Simulation summary

compound	space group	theory	remark	calculated band-gap energy [eV]	lab value
monoclinic WSrBa2O6	#14	HSE06	-	4.41	-
tetragonal BaB2S4	#97	HSE06	-	3.46	-
monoclinic CeBaRb2O4	#12	r2SCAN	-	2.39	-
ThTiO4	I41/a	HSE06	-	5.44	-
trigonal ScCuTe2	#156	HSE06	-	0.83	-
monoclinic ZrRb2S2F2	#12	HSE06	-	2.70	-
Na4ZnPCl3	P-3m1	HSE06	-	2.33	-
Ag2CdTiS4	I-4	HSE06	-	2.06	-
CsGeBrCl2	P31	r2SCAN+rVV10	-	1.82	-
triclinic BiPSe2S2	#2	r2SCAN+D4	-	1.70	-
monoclinic Cu3NaSe2	#12	HSE06	-	0.70	-
tetragonal NbBO4	#141	r2SCAN	-	3.11	-
K2NaVO4	P21/m	HSE06	-	5.60	-
Cs2SrCl4	I4/mmm	r2SCAN+rVV10	-	5.29	-
cubic Pd3NaH	#221	r2SCAN	-	0.00	-
tetragonal PtCs2	#129	r2SCAN+rVV10	-	1.71	-
trigonal Li2GeTe2	#164	HSE06	-	1.57	-
orthorhombic LaCaNaTe3	#44	GW (G₀W₀@r2SCAN)	-	2.51	-
hexagonal PbMgY	#194	r2SCAN	-	0.00	-
tetragonal V2ZnTeO8	#81	HSE06	-	4.69	-
monoclinic SrAsBr	#11	HSE06	-	0.00	-
tetragonal Fe2TbB2	#139	PBEsol	4f levels left out	0.00	-
orthorhombic CdHg2S2Br2	#24	r2SCAN+rVV10	-	2.57	-
Zn2PN3	Cmc21	r2SCAN	-	3.12	optical gap = 3.7 eV (at an unstated temperature, by diffuse reflectance spectroscopy, on a powder)
CsBr2Cl	Pmn21	HSE06	-	3.48	-
rhombohedral TiZrPb2O6	#146	G0W0 with spin-orbit coupling	-	3.92	-
monoclinic KC2N3	#11	HSE06+D3	-	3.91	-
rhombohedral Nb3ZnNaO9	#148	r2SCAN	-	3.80	-
tetragonal Ta2TiZnBa4O12	#123	GW (G₀W₀@r2SCAN)	-	3.47	-
columbite-type Nb2MgO6	-	HSE06	-	5.30	optical gap = 4.2 eV (single crystal, 15 K, optical absorption edge)
HfTiZn2Al4	P4/mmm	r2SCAN	-	0.00	-
orthorhombic CuSi4P3	#38	r2SCAN	-	0.00	-